Computed values

Zr₄NbO₁₀ (No. 71)
functional: PBEsol
density of states within about 0.4 eV of the Fermi level: 0.317 states/eV per atom

CsTlNb2O7 (P4/mmm), at 8 GPa
functional: PBE
density of states within about 0.4 eV of the Fermi level: 0.226 states/eV per atom

ZnMnSeTe (No. 166), in the ferromagnetic phase
functional: PBEsol
density of states within about 0.4 eV of the Fermi level: 0.442 states/eV per atom
spin polarisation near the Fermi level: -12.35 %
largest spin moment on one atom: 4.449 μB

Nb₃CN₂ (No. 71)
functional: r2SCAN
density of states within about 0.4 eV of the Fermi level: 0.421 states/eV per atom

Hf3WGe3Si5 (P2), on the lattice of Ti3WGe3Si5
functional: PBE
density of states within about 0.4 eV of the Fermi level: 0.250 states/eV per atom

Ta₆CN₂ (No. 149)
functional: r2SCAN
density of states within about 0.4 eV of the Fermi level: 0.287 states/eV per atom

RuTa3O8 (R-3)
functional: vdW-DF2
remark: doubtful: the average over energy may be far from the value at the Fermi level itself, and can even change the other way
density of states within about 0.4 eV of the Fermi level: 0.469 states/eV per atom

SnMo₃Se₂Te₆ (No. 44)
functional: rVV10
density of states within about 0.4 eV of the Fermi level: 0.338 states/eV per atom

Ta₃Si₃C₅ (No. 8), ε_biax = +1% in the (001) plane
functional: PBEsol
density of states within about 0.4 eV of the Fermi level: 0.200 states/eV per atom
energy relative to the unstrained cell: 3.589 meV/atom
mean in-plane stress, positive in tension: 5.384 GPa

AuAlS2 (P4/mmm), -0.5% biaxial strain in the (010) plane
functional: LDA
density of states within about 0.4 eV of the Fermi level: 0.322 states/eV per atom

TaNbC₂ (No. 156)
functional: WC
density of states within about 0.4 eV of the Fermi level: 0.331 states/eV per atom

PdCo (No. 156)
functional: LDA
density of states within about 0.4 eV of the Fermi level: 1.119 states/eV per atom
spin polarisation near the Fermi level: -55.81 %
largest spin moment on one atom: 1.917 μB
experimental value: Co0.5Pd0.5 (alloy, Fm-3m): ordered moment 1.97 μB (for Co, magnetic diffuse neutron scattering)

Pd₃As (No. 82), ε_biax = -1% in the (001) plane
functional: r2SCAN
density of states within about 0.4 eV of the Fermi level: 0.410 states/eV per atom
energy relative to the unstrained cell: 1.155 meV/atom
mean in-plane stress, positive in tension: -1.206 GPa

Nb₂MoReS₈ (No. 25), uniaxially strained by +1.6% along [100], zero transverse strain
functional: PBE+D3(BJ)
density of states within about 0.4 eV of the Fermi level: 0.244 states/eV per atom
energy relative to the unstrained cell: 2.664 meV/atom
uniaxial stress, positive in tension: 3.238 GPa

Co₇PtPd₆ (No. 123)
functional: vdW-DF2
density of states within about 0.4 eV of the Fermi level: 1.183 states/eV per atom
spin polarisation near the Fermi level: -75.50 %
largest spin moment on one atom: 1.845 μB

WTa5Cr2N8 (C2/m), no spin
functional: PBEsol
density of states within about 0.4 eV of the Fermi level: 0.449 states/eV per atom
energy relative to the ferromagnetic start: 8.22 meV per Cr atom

Zr₃NbTi₄Si₈ (No. 25), ε_biax = +2.4% in the (010) plane
functional: optB88-vdW
density of states within about 0.4 eV of the Fermi level: 0.572 states/eV per atom

TiV₂NbO₈ (No. 65), under biaxial strain of +2.4% in the (100) plane, other dimensions fixed
functional: PBEsol
density of states within about 0.4 eV of the Fermi level: 0.464 states/eV per atom
spin polarisation near the Fermi level: 92.64 %
largest spin moment on one atom: 1.082 μB
energy relative to the unstrained cell: 20.67 meV/atom
mean in-plane stress, positive in tension: 12.55 GPa

TaNbW₂S₈ (No. 187), using the TaNbW₂Se₈ cell parameters
functional: WC
remark: doubtful
density of states within about 0.4 eV of the Fermi level: 0.355 states/eV per atom

RuCoNi₂Si₈ (No. 65), under biaxial strain of +2.25% in the (001) plane, other dimensions fixed
functional: LDA (VWN)
density of states within about 0.4 eV of the Fermi level: 0.297 states/eV per atom

TaNb₄CrN₆ (No. 156), +1.6% [112̄0] uniaxial strain
functional: r2SCAN
density of states within about 0.4 eV of the Fermi level: 0.292 states/eV per atom
energy relative to the unstrained cell: 4.237 meV/atom
uniaxial stress, positive in tension: 8.233 GPa

W2Ti2SeSTe6 (Pm), -0.75% biaxial strain in the (001) plane
functional: rev-vdW-DF2
density of states within about 0.4 eV of the Fermi level: 0.480 states/eV per atom
energy relative to the unstrained cell: 1.211 meV/atom
mean in-plane stress, positive in tension: -0.882 GPa

ZrTi3Ge4Si4 (C2), -0.5% uniaxial strain along [001]
functional: PBE
density of states within about 0.4 eV of the Fermi level: 0.367 states/eV per atom
energy relative to the unstrained cell: 0.310 meV/atom
uniaxial stress, positive in tension: -1.447 GPa

Mo₃ReS₅Se₃ (No. 6), ε_biax = +0.75% in the (001) plane
functional: GFN1-xTB (tight binding)
remark: doubtful: it relaxed to a cell whose proportions differ from the given one's by over 8%
density of states within about 0.4 eV of the Fermi level: 0.287 states/eV per atom
energy relative to the unstrained cell: 0.879 meV/atom
mean in-plane stress, positive in tension: 1.028 GPa

Ge5C (P-62m), +2% biaxial strain in the (0001) plane
functional: GFN1-xTB (tight binding)
density of states within about 0.4 eV of the Fermi level: 0.102 states/eV per atom
energy relative to the unstrained cell: 8.780 meV/atom
mean in-plane stress, positive in tension: 3.349 GPa

TiPt3S6Se2 (P3m1), -2.4% biaxial strain in the (0001) plane
functional: vdW-DF
density of states within about 0.4 eV of the Fermi level: 0.197 states/eV per atom

HfMoSi (No. 62), ε_biax = +4.5% in the (001) plane
functional: PBEsol
remark: doubtful: the average over energy may be far from the value at the Fermi level itself, and can even change the other way
density of states within about 0.4 eV of the Fermi level: 0.460 states/eV per atom

NbMo₂WSe₈ (No. 25), ε_biax = +1.5% in the (010) plane
functional: optB88-vdW
density of states within about 0.4 eV of the Fermi level: 0.334 states/eV per atom

W₃MoS₂Te₆ (No. 6), -3.6% [100] uniaxial strain
functional: r²SCAN+D3(BJ)
density of states within about 0.4 eV of the Fermi level: 0.205 states/eV per atom
energy relative to the unstrained cell: 15.70 meV/atom
uniaxial stress, positive in tension: -5.744 GPa

KNi2In9 (P6/mmm)
functional: PBEsol
density of states within about 0.4 eV of the Fermi level: 0.345 states/eV per atom

RuCo₂NiSi₈ (No. 47)
functional: PBE
density of states within about 0.4 eV of the Fermi level: 0.345 states/eV per atom

Ni2MnIn (Fm-3m)
functional: PBEsol
density of states within about 0.4 eV of the Fermi level: 0.699 states/eV per atom
spin polarisation near the Fermi level: -28.45 %
largest spin moment on one atom: 3.489 μB
experimental value: ordered moment 3.7 μB (for Mn, 15 K, XMCD)